Computed values

U2CoGe2 (C2/m), (11-2)-oriented surface by r2SCAN -> surface energy 1.40 J/m2
Ca2Cd3Se5 (I-4m2) by r2SCAN+rVV10 -> formation energy -1.21 eV/atom
Fe6CoIn (P4/mmm) by r2SCAN -> net magnetic moment 2.24 μB/atom
W3MoSe8 (P-6m2), N-on-Se substitution (N_Se) by r2SCAN+rVV10, against HSE06's band edges -> defect's acceptor level, above the valence-band top 0.66 eV, defect's deepest level, from the nearer band edge 0.66 eV
rock-salt PbTe (Fm-3m) by HSE06 with spin-orbit coupling -> theoretical band gap 0.19 eV; vs expt.: band gap = 0.19 eV (rock salt, 4 K, earlier experiment)
Ge2TeSe (Pm), H in an interstitial position (H_i) by a hydrogen-like model (on r2SCAN+rVV10's band mass) (remark: a hydrogen-like estimate) -> defect's deepest level, from the nearer band edge 0.00 eV, defect's acceptor level, above the valence-band top 0.00 eV
Ho3Cu2Ga3 (Cmcm), (001)-oriented surface by r2SCAN -> adsorption energy of CO by r2SCAN -2.83 eV
Pt5In2 (Cccm), (010)-oriented surface by r2SCAN -> work function 4.66 eV